Computed values

NdTa3O9 (P21/m)
functional: DFT (r2SCAN)
average volume per atom: 13 Å³/atom
measured: volume 12.79 Å³/atom (diffraction)

AlV3O9 (C2/c)
functional: r2SCAN+U
average volume per atom: 15 Å³/atom

CaSrGe (Pnma)
functional: hybrid DFT (HSE06)
average volume per atom: 31 Å³/atom
measured: volume 30.77 Å³/atom (diffraction)

Pt5Sc4Sr (P4/mmm)
functional: DFT (r2SCAN)
average volume per atom: 19 Å³/atom